DFT results

When PtGe2 (space group Fm-3m, No. 225) is calculated with PBEsol, the density of states within about 0.2 eV of the Fermi level is 0.449 states/eV per atom, the mean Fermi velocity is 7.246 10⁵ m/s, the shear modulus (Hill average) is 14.45 GPa, the Young's modulus (Hill average) is 41.81 GPa, the elastic constant C11 is 156.0 GPa and the elastic constant C12 is 118.7 GPa. When In5Ga2P5As2 (space group R3m) (-0.75% biaxial strain in the (0001) plane) is calculated with r²SCAN+D3(BJ)-ATM, the volume is 24 Å³/atom. When BaSrSn (space group F-43m, No. 216) is calculated with r2SCAN, the mean electron effective mass is 0.96 m_e. When MnGaGe (space group P4/nmm, No. 129) (-2.4% uniaxial strain along [100], other dimensions held) is calculated with r2SCAN, the lowest optical phonon at the zone centre (negative if imaginary) is 90.01 cm⁻¹. We ran PBEsol on Ba2TlTaO6 (space group Fm-3m) (-0.8% uniaxial strain along [001]) and found that its calculated smallest direct gap is 2.789 eV. We ran SevenNet-l3i5 (machine-learned potential) on HfMo2TiN2 (space group Pm) and found that its formation energy is -0.8 eV/atom. We ran SevenNet-l3i5 (machine-learned potential) on AgBiOTe (space group P4/nmm, No. 129) (+1.5% shear strain between [001] and [110]) and found that its energy relative to the unstrained cell is 0.225 meV/atom and its shear stress is 0.217 GPa. We ran PET-OMAD-S+D3(BJ) (machine-learned potential) on K2HgSiS2Se2 (space group C2, No. 5) (remark: without LO-TO splitting) and found that its highest zone-center phonon frequency is 526 cm-1. When HfSeH2 (space group R3m, No. 160) is calculated with PBEsol (remark: doubtful), the hole mass (harmonic mean over directions) is 0.599 m_e. When RbKSe (space group P4/nmm, No. 129) is calculated with TASK (remark: doubtful), the hole mass (harmonic mean over directions) is 2.192 m_e. When Fe5W3 (space group R32, No. 155) is calculated with r2SCAN, the net magnetic moment is 1.2 μB/atom. When Li2PbGeTe4 (space group I-42m, No. 121) is calculated with PET-OMat-S (machine-learned potential), the volume is 31 Å³/atom. We ran WC on KRbTe (space group F-43m, No. 216) and found that its bulk modulus is 14 GPa. When TiTa4Mo (space group C2/m) (+0.75% uniaxial strain along [100]) is calculated with PBEsol, the volume is 17 Å³/atom. When CuZn2Ga (space group Pmm2, No. 25) is calculated with LDA (VWN), the density of states within about 0.2 eV of the Fermi level is 0.247 states/eV per atom and the mean Fermi velocity is 9.633 10⁵ m/s. When Hg4SSe2Te (space group P4/mmm) is calculated with PET-OMat-S (machine-learned potential), the formation energy is 0.0 eV/atom. We ran PBEsol on HfTiMnRu (space group P4mm, No. 99) and found that its elastic constant C12 is 114.6 GPa, its elastic constant C13 is 113.9 GPa, its elastic constant C33 is 372.9 GPa, its elastic constant C44 is 65.82 GPa, its largest spin moment on one atom is 0.669 μB and its Poisson's ratio (Hill average) is 0.308. We ran r2SCAN on Ag2CdSiS4 (space group Pmn2_1, No. 31) and found that its volume is 22 Å³/atom. We ran optPBE-vdW on Au2N2C2SO (space group Pm, No. 6) and found that its lowest optical phonon at the zone centre (negative if imaginary) is 44.47 cm⁻¹. In experiments on unstrained FePt3 (isoferroplatinum, Pm-3m), the density is 18.42 g/cm³ (calculated from X-ray cell). We ran r2SCAN on L12 FePt3 (space group Pm-3m, No. 221) (+0.8% biaxial strain in the (001) plane) (remark: not the ground state) and found that its density is 17.99 g/cm³, its mean distance to the nearest neighbour is 2.747 Å, its shortest distance from Pt to its first shell of neighbours is 2.747 Å, its longest distance from Pt to its first shell of neighbours is 2.772 Å and its strain normal to the (001) plane is -1.017 %. When V5Mo (space group P-3m1, No. 164) (-1.2% biaxial strain in the (0001) plane) is calculated with r2SCAN, the density of states within about 0.2 eV of the Fermi level is 1.398 states/eV per atom, the energy relative to the unstrained cell is 1.952 meV/atom and the mean in-plane stress, positive in tension is -1.755 GPa. We ran PBEsol on FeCo3B2 (space group Fmm2) and found that its net magnetic moment is 0.8 μB/atom. When Pb3HgS2Te2 (space group P3m1) is calculated with PET-OMat-S (machine-learned potential), the lowest optical phonon at the zone centre (negative if imaginary) is 10.13 cm⁻¹. We ran r²SCAN+rVV10 on HgSnSe (space group Cmme) (-1% biaxial strain in the (001) plane) and found that its lowest optical phonon at the zone centre (negative if imaginary) is -35.23 cm⁻¹. When Zr3B4 (space group Immm, No. 71) (on the lattice of Nb3B4) is calculated with r²SCAN-L, the density of states within about 0.2 eV of the Fermi level is 0.407 states/eV per atom. In experiments on unstrained Y2BiO2 (ThCr2Si2 type, I4/mmm), a = 3.873, c = 13.264 Å (polycrystal, nominal O content x = 1.6, excess interstitial O, powder XRD Rietveld). We ran r2SCAN on Y2BiO2 (space group I4/mmm, No. 139) (-1.2% biaxial strain in the (100) plane) and found that its lattice constant c is 13.33 Å, its density is 6.973 g/cm³, its mean distance to the nearest neighbour is 2.476 Å, its shortest distance from Y to its first shell of neighbours is 2.211 Å, its longest distance from Y to its first shell of neighbours is 2.232 Å and its strain normal to the (100) plane is 1.186 %. When HgZn2SeTe2 (space group Imm2, No. 44) (+1% uniaxial strain along [010]) is calculated with r2SCAN, the lowest optical phonon at the zone centre (negative if imaginary) is 27.00 cm⁻¹. When unstrained HfN (Fm-3m) is measured, the volume is 11.53 Å³/atom (diffraction). We ran r2SCAN on delta-HfN (-1.2% uniaxial strain along [111]) and found that its volume is 12 Å³/atom. We ran r2SCAN on Ga7P3N2Sb2 (space group R3m, No. 160) and found that its density is 5.108 g/cm³, its mean distance to the nearest neighbour is 2.247 Å, its lattice constant a is 3.815 Å, its lattice constant c is 65.96 Å and its mean distance from the N site to its 4 nearest neighbours is 2.175 Å. We ran HSE06 on CaZnBi (space group I4/mmm, No. 139) and found that its density of states within about 0.2 eV of the Fermi level is 0.223 states/eV per atom, its shear modulus (Hill average) is 14.05 GPa, its Young's modulus (Hill average) is 37.94 GPa, its elastic constant C11 is 79.03 GPa, its elastic constant C12 is 38.06 GPa and its elastic constant C13 is 16.58 GPa. When IrRu7 (space group Fm-3m, No. 225) is calculated with HSE03, the calculated band gap is 0.0 eV. When Hf2H4SeS3 (space group Cm, No. 8) is calculated with rVV10 (remark: doubtful: the cell and its end members may not have kept one structure), the energy of mixing from HfH2Se2 and HfH2S2 in the C2/m structure is 0.157 meV/atom.